Simulation summary

Q: What does PBE+D3(BJ) give for SiS2 [P21/c] (+1% biaxial strain in the (100) plane)?
A: The average volume per atom is 22.7 A^3/atom.
In experiments on unstrained SiS2 (I-42d), the volume is 21.34 Å³/atom (diffraction).

Task: estimate the LAK result for Tl₂InI₃ [Cmmm] (under 4.5 GPa).
Answer: direction-averaged hole mass mh (harmonic mean) 0.276 m0

Task: estimate the SevenNet-l3i5 (machine-learned potential) result for CdInScO4 [R3m] (remark: without LO-TO splitting).
Answer: highest Γ-point phonon frequency 560 1/cm

Q: What does PET-OMat-S (machine-learned potential) give for Fe₃CoS₂Se₂ [Pm]?
A: The average volume per atom is 13.5 A^3/atom.

Task: estimate the PBE+U result for Li₂Mn₂Si₂O₇ [Ama2].
Answer: magnetic moment per atom 0.00 μB per atom

Task: estimate the DFT (PBEsol) result for Ca₃Ag₃P₂As [P-6] (under uniaxial strain of -2% in the [1-100] direction).
Answer: unit cell dimension a 6.891 angstrom, c-axis lattice parameter 4.197 angstrom, density ρ 5.519 g/cc, mean nearest-neighbour distance 2.712 angstrom, shortest Ag–neighbor distance in the first coordination shell 2.595 angstrom and maximum first-shell bond length around silver 3.326 angstrom

Q: What does DFT (LDA) give for CsRbGe₂I₆ [Pm]?
A: The average volume per atom is 38.4 A^3/atom.

Task: estimate the HSEsol result for a 2D sheet of Pt₂ZrTiS₈.
Answer: electron affinity (EA) 5.16 eV

Q: What does BLYP give for 9R Li (under uniaxial strain of +2% in the [0001] direction)?
A: The lowest ω_opt(Γ) (< 0 if imaginary) is 103.7 1/cm.

Task: estimate the DFT (PBE) result for C15 NbCr₂ [Fd-3m] ((111) biaxial strain, ε = +1%).
Answer: D(E) averaged from about 0.2 eV below to about 0.2 eV above EF 1.108 states/eV per atom, ΔE vs. the undeformed cell 2.308 meV per atom and average of the two in-plane principal stresses (tension taken as positive) 2.988 GPa

Q: What does PBE0@PBE give for cubic LaAlO₃?
A: The calculated electronic band gap is 5.86 eV.
When LaAlO3 (amorphous) is measured, the band gap is 5.6 eV.

Q: What does vdW-DF give for Sn₂Si₃CGe₄ [R3m] (under 2 GPa)?
A: The calculated electronic band gap is 0.00 eV.

Q: What does MACE-MPA-0 (machine-learned potential) give for Ba₂ZrSnO₆ [P4/mmm] ((001) biaxial strain, ε = -1.2%)?
A: The ΔE vs. the undeformed cell is 4.069 meV per atom and the average of the two in-plane principal stresses (tension taken as positive) is -3.706 GPa.

Task: estimate the PET-OMat-S (machine-learned potential) result for V₂WTa [Fm-3m].
Answer: G_VRH 29.02 GPa, modulus of elasticity (Hill average) 83.06 GPa, elastic tensor component C11 259.6 GPa, elastic tensor component C12 171.0 GPa, elastic tensor component C44 21.73 GPa and Poisson's ratio νH in the Hill approximation 0.431

Task: estimate the DFT (PBE) result for Cs₂AgAuI₃Cl₃ [Amm2] (Amm2 ordered phase, 67% dissimilar pairs).
Answer: average volume per atom 39.1 A^3/atom

Task: estimate the PBE+D3(BJ) result for ZrPCl [P3m1].
Answer: unit cell dimension a 3.662 angstrom, c-axis lattice parameter 5.921 angstrom, density ρ 3.807 g/cc, mean nearest-neighbour distance 2.575 angstrom, shortest Zr–neighbor distance in the first coordination shell 2.504 angstrom and maximum first-shell bond length around zirconium 2.718 angstrom